Computed values

trigonal InScN2 (P3m1) by DFT (PBEsol) => elastic constant C33 158.8 GPa, elastic constant C44 48.72 GPa, Poisson's ratio (Hill average) 0.348, longitudinal speed of sound in a polycrystal 6.188 km/s, transverse speed of sound in a polycrystal 2.988 km/s, elastic Debye temperature 407.7 K
rhombohedral Ge2STe (R3m), (0001) biaxial strain, ε = +0.5% by rev-vdW-DF2 => elastic constant C33 40.94 GPa, elastic constant C44 26.75 GPa, Poisson's ratio (Hill average) 0.264
tetragonal Ta3HfC4 (P4/mmm) by DFT (r2SCAN) => elastic constant C33 651.5 GPa, elastic constant C44 192.9 GPa, Poisson's ratio (Hill average) 0.215, longitudinal speed of sound in a polycrystal 6.575 km/s, transverse speed of sound in a polycrystal 3.962 km/s, elastic Debye temperature 579.4 K
B2AlP2Sb (P3m1) by DFT (LDA) => elastic constant C33 269.3 GPa, elastic constant C44 67.21 GPa, Poisson's ratio (Hill average) 0.218, Vickers hardness (empirical estimate) 11.76 GPa, longitudinal speed of sound in a polycrystal 7.388 km/s, transverse speed of sound in a polycrystal 4.438 km/s
rhombohedral Ba2NH (R-3m), (0001) biaxial strain, ε = -0.5% by DFT (PBEsol) => elastic constant C33 57.58 GPa, elastic constant C44 19.70 GPa, energy relative to the unstrained cell 0.391 meV/atom, mean in-plane stress, positive in tension -0.431 GPa, Poisson's ratio (Hill average) 0.261, longitudinal speed of sound in a polycrystal 3.568 km/s
trigonal Ta2HfC3 (P-3m1) by DFT (PBEsol) => elastic constant C33 563.8 GPa, elastic constant C44 259.7 GPa, Drude plasma energy (mean over directions) 6.205 eV, Drude plasma energy (in the basal plane) 6.265 eV, Drude plasma energy (along c) 6.084 eV, resistivity times mean free path, ρλ (mean over directions) 10.44 10⁻¹⁶ Ω m²
layered RhLiO2 (R-3m) by DFT (PBEsol) => elastic constant C33 163.8 GPa, elastic constant C44 35.35 GPa, Poisson's ratio (Hill average) 0.328, longitudinal speed of sound in a polycrystal 5.629 km/s, transverse speed of sound in a polycrystal 2.849 km/s, elastic Debye temperature 452.0 K
TaNbN2 (P-3m1) by DFT (r2SCAN) => elastic constant C33 681.8 GPa, elastic constant C44 220.1 GPa, Poisson's ratio (Hill average) 0.234, longitudinal speed of sound in a polycrystal 7.397 km/s, transverse speed of sound in a polycrystal 4.361 km/s, elastic Debye temperature 654.5 K
trigonal Al2CaSi2 (P-3m1) by DFT (PBEsol) => elastic constant C33 96.94 GPa, elastic constant C44 39.42 GPa, Poisson's ratio (Hill average) 0.237, longitudinal speed of sound in a polycrystal 7.036 km/s, transverse speed of sound in a polycrystal 4.130 km/s, elastic Debye temperature 497.5 K [lab value: Debye temperature 390 K (Al2CaSi2 type, calorimetric, relaxation calorimetry)]
tetragonal WNbSi4 (P4/mmm) by DFT (PBEsol) => elastic constant C33 478.1 GPa, elastic constant C44 207.5 GPa, Drude plasma energy (mean over directions) 3.742 eV, Drude plasma energy (in the basal plane) 4.288 eV, resistivity times mean free path, ρλ (mean over directions) 21.98 10⁻¹⁶ Ω m², resistivity times mean free path, ρλ (in the basal plane) 16.89 10⁻¹⁶ Ω m²
tetragonal CO2 (I-42d) by DFT (PBEsol) => elastic constant C33 302.6 GPa, elastic constant C44 166.9 GPa, Poisson's ratio (Hill average) 0.168, longitudinal speed of sound in a polycrystal 9.914 km/s, transverse speed of sound in a polycrystal 6.265 km/s, elastic Debye temperature 1042 K [lab value: CO2 (Pa-3): Poisson's ratio 0.26 (80 K), longitudinal speed of sound 2.9 km/s (80 K, sound velocity measurement by Yamashita and Kato), transverse speed of sound 1.65 km/s (80 K, sound velocity measurement by Yamashita and Kato); CO2 (solid, Pa-3): Debye temperature 140 K (calorimetric, from low-temperature heat capacity)]
hexagonal Li5Ba (P6/mmm) by DFT (PBEsol) => elastic constant C33 17.22 GPa, elastic constant C44 4.69 GPa, Drude plasma energy (mean over directions) 3.404 eV, Drude plasma energy (in the basal plane) 2.513 eV, Drude plasma energy (along c) 4.705 eV, resistivity times mean free path, ρλ (mean over directions) 18.72 10⁻¹⁶ Ω m²
matlockite-type BaFBr (P4/nmm) by DFT (PBEsol) => elastic constant C33 55.64 GPa, elastic constant C44 20.27 GPa, Poisson's ratio (Hill average) 0.307, longitudinal speed of sound in a polycrystal 3.590 km/s, transverse speed of sound in a polycrystal 1.896 km/s, elastic Debye temperature 217.5 K [lab value: C33 55.4 GPa (sound velocities), C44 20.9 GPa (sound velocities)]
rhombohedral AlBAs2 (R3m) by DFT (PBEsol) => elastic constant C33 227.8 GPa, elastic constant C44 51.42 GPa, Poisson's ratio (Hill average) 0.229, Vickers hardness (empirical estimate) 9.040 GPa, longitudinal speed of sound in a polycrystal 6.303 km/s, transverse speed of sound in a polycrystal 3.737 km/s
tetragonal Ca3BN3 (P4/mmm), (001) biaxial strain, ε = -2.4% by DFT (PBEsol) => elastic constant C33 150.2 GPa, elastic constant C44 9.72 GPa, energy relative to the unstrained cell 10.19 meV/atom, mean in-plane stress, positive in tension -4.937 GPa, Poisson's ratio (Hill average) 0.353
rhombohedral BaGeF6 (R-3m) by DFT (r2SCAN) => elastic constant C33 130.8 GPa, elastic constant C44 19.18 GPa, Poisson's ratio (Hill average) 0.298, longitudinal speed of sound in a polycrystal 4.510 km/s, transverse speed of sound in a polycrystal 2.418 km/s, elastic Debye temperature 335.4 K